{"formula": "WVSe4", "sg": "P-6m2", "case": "-0.75% uniaxial strain along [1-100]", "xc": "vdW-DF-cx", "net spin moment [μ_B/atom]": 0.14}
{"formula": "CaCo6B4", "sg": "P6/mmm", "xc": "DFT-PBE", "net spin moment [μ_B/atom]": 0.06}
{"formula": "Th2Zn17-type Th2Co17", "case": "-3% uniaxial strain along [11-20]", "xc": "DFT-PBEsol", "net spin moment [μ_B/atom]": 1.21, "expt.": "unstrained Th2Co17 (Th2Zn17 type, R-3m): saturation moment per atom = 1.27 μB (0 K)"}
{"formula": "NiCu", "sg": "P-6m2", "xc": "BLYP", "remark": "doubtful", "net spin moment [μ_B/atom]": 0.07}
{"formula": "CoCu", "sg": "P3m1", "case": "+1.5% biaxial strain in the (0001) plane", "xc": "DFT-r2SCAN", "net spin moment [μ_B/atom]": 0.90}
{"formula": "SmOCl", "sg": "P4/nmm", "case": "+1.6% biaxial strain in the (110) plane, other dimensions held", "xc": "DFT-PBEsol", "net spin moment [μ_B/atom]": 1.67}
{"formula": "BaFe2S4", "sg": "P6322", "xc": "PBEsol+U", "net spin moment [μ_B/atom]": 0.00}
{"formula": "Pb2RuTaO6", "sg": "Fm-3m", "case": "at 4 GPa", "xc": "DFT-PBE", "net spin moment [μ_B/atom]": 0.10}
{"formula": "Mn2PBiS6", "case": "sheet", "xc": "DFT (LDA)", "net spin moment [μ_B/atom]": 0.75}
{"formula": "filled skutterudite CaFe4Sb12", "xc": "DFT-PBE", "net spin moment [μ_B/atom]": 0.12}
{"formula": "Fe9CoPd2", "sg": "P4/mmm", "xc": "DFT (LDA)", "net spin moment [μ_B/atom]": 2.12}
{"formula": "V2Co9Ni12C6", "sg": "Fm-3m", "xc": "DFT-PBE", "net spin moment [μ_B/atom]": 0.17}
{"formula": "Sr2CrAsO6", "sg": "Fm-3m", "xc": "DFT-r2SCAN", "net spin moment [μ_B/atom]": 0.00}
{"formula": "ZrMn9In2", "sg": "P4/mbm", "xc": "DFT-PBE", "net spin moment [μ_B/atom]": 0.19}
{"formula": "HfNbV2O8", "sg": "P2", "case": "spins ferromagnetic", "xc": "DFT-r2SCAN", "net spin moment [μ_B/atom]": 0.25}
{"formula": "Mn3SSe2", "sg": "C2/m", "xc": "DFT-HSE06", "net spin moment [μ_B/atom]": 0.00}
{"formula": "Pb2FeHgO4", "sg": "P4/mmm", "xc": "DFT-r2SCAN", "net spin moment [μ_B/atom]": 0.44}
{"formula": "MnFe2Pd4Ni5", "sg": "Pmm2", "case": "+2% biaxial strain in the (001) plane", "xc": "DFT (LDA)", "net spin moment [μ_B/atom]": 1.16}
{"formula": "RuRhBr6", "sg": "P-31m", "xc": "DFT (LDA)", "remark": "doubtful: the smearing may have much effect on the result", "net spin moment [μ_B/atom]": 0.03}
{"formula": "CoPd3Ni2", "sg": "C2/m", "xc": "DFT-PBEsol", "net spin moment [μ_B/atom]": 0.72}
{"formula": "hcp Tm", "sg": "P63/mmc", "case": "-3% uniaxial strain along [11-20], other dimensions held", "xc": "DFT-PBE", "net spin moment [μ_B/atom]": 1.15, "expt.": "unstrained Tm (P63/mmc): saturation moment per atom = 7.14 μB (low-temperature saturation magnetization)"}
{"formula": "MnFeCo2", "sg": "Imm2", "case": "+2.4% biaxial strain in the (001) plane", "xc": "DFT-PBEsol", "net spin moment [μ_B/atom]": 2.22}
{"formula": "FeMnCdPb", "sg": "P4mm", "case": "at 1.5 GPa", "xc": "WC", "net spin moment [μ_B/atom]": 1.47}
{"formula": "Pt3Fe", "sg": "Cmmm", "case": "+4.5% biaxial strain in the (001) plane, other dimensions held", "xc": "LDA (VWN)", "net spin moment [μ_B/atom]": 1.01, "expt.": "unstrained Pt3Fe (disordered fcc, Fm-3m): saturation moment per atom = 1 μB (disordered by cold working, low temperature)"}
{"formula": "CrPtAs", "sg": "P-62m", "case": "on the lattice of CrNiAs", "xc": "DFT-PBE", "net spin moment [μ_B/atom]": 0.96}
{"formula": "rutile-type VF2", "case": "+0.5% biaxial strain in the (001) plane", "xc": "r2SCAN0", "net spin moment [μ_B/atom]": 1.00}
{"formula": "FeCoNi2", "sg": "F-43m", "xc": "LAK", "net spin moment [μ_B/atom]": 1.56}
{"formula": "In2Fe4O9", "sg": "Pbam", "xc": "DFT-r2SCAN", "net spin moment [μ_B/atom]": 0.00}
{"formula": "MnGe4Se2Te3", "sg": "I4mm", "case": "+1% uniaxial strain along [001]", "xc": "DFT-PBE", "remark": "doubtful", "net spin moment [μ_B/atom]": 0.49}
{"formula": "KEuPd5Cu5", "sg": "Cmm2", "xc": "DFT-r2SCAN", "net spin moment [μ_B/atom]": 0.55}
{"formula": "CoAg", "sg": "P63/mmc", "case": "on the lattice of CoPd", "xc": "DFT-PBEsol", "net spin moment [μ_B/atom]": 0.82}
{"formula": "VSnS4", "sg": "P3m1", "case": "spins alternating (10-10) planes", "xc": "DFT (LDA)", "net spin moment [μ_B/atom]": 0.00}